## Cu<sub>2</sub>Cl<sub>3</sub> (Imm2)
DFT-r2SCAN results
cell volume per atom: 22.2 A^3/atom

## TiCrBeB<sub>3</sub> (Pbam)
DFT-r2SCAN results
remark: the magnetic order is undecided
magnetic moment per atom: 0.21 μB/atom

## NaCaYH<sub>6</sub> (P-6)
r2SCANh results
calculated bandgap energy: 4.25 eV

## HgSe (mercury selenide) (C2/c)
r2SCAN+D4 results
cell volume per atom: 27.6 A^3/atom
measured: HgSe (F-43m): volume = 28.07 Å³/atom (diffraction)